Simulation summary

| crystal | space group | case | functional | remark | result | expt. |
|---|---|---|---|---|---|---|
| K4SiGeSb4 | I222, no. 23 | - | HSE | - | energy of formation -0.35 eV/atom | - |
| BiRhI6 | C2, no. 5 | -1.5% uniaxial deformation along [100] | r2SCAN+D3(BJ) | - | volume 38.5 Å³/atom | - |
| Bi4O7 | P-1, no. 2 | +3% (100) biaxial strain | WC | - | theoretical smallest direct gap 1.431 eV | unstrained Bi4O7 (P-1): band gap 1.89 eV (optical gap quoted from earlier work) |
| Rb2CN2 | C2/m, no. 12 | - | HSE | - | theoretical band gap 4.08 eV | - |
| In2Al4P5Sb | P3m1, no. 156 | - | B3PW91 | - | theoretical band gap 1.48 eV | - |
| NbTiSi | I4/mmm, no. 139 | - | PET-OMat-S (machine-learned potential) | without LO-TO splitting | top optical phonon 382 cm-1 | - |
| Zr2TiTe6 | R-3, no. 148 | - | DFT-LDA | doubtful: it includes the strain energy of another functional's geometry | energy of formation -0.79 eV/atom | - |
| TiGaB | P-6m2, no. 187 | +1% (0001) biaxial strain | OFR2 | - | density of states within about 0.2 eV of the Fermi level 0.167 states/eV per atom; mean Fermi velocity 3.158 10⁵ m/s; energy relative to the unstrained cell 2.937 meV/atom; mean in-plane stress, positive in tension 4.244 GPa | - |
| TiNbNi2Zn2 | P-3m1, no. 164 | pressure: 10 GPa | PET-OMAD-S (machine-learned potential) | - | volume 12.5 Å³/atom | - |
| InGa4AlSb6 | P3m1, no. 156 | - | GGA-PBEsol | without LO-TO splitting | top optical phonon 315 cm-1 | - |
| HfZr2NbN4 | I4/mmm, no. 139 | - | TM | doubtful: it includes the strain energy of another functional's geometry | energy of formation -1.69 eV/atom | - |
| WZ GaAs | - | +1.5% (11-20) biaxial strain | PET-OMAD-S+D3(BJ) (machine-learned potential) | - | lowest optical phonon at the zone centre (negative if imaginary) 52.49 cm⁻¹ | - |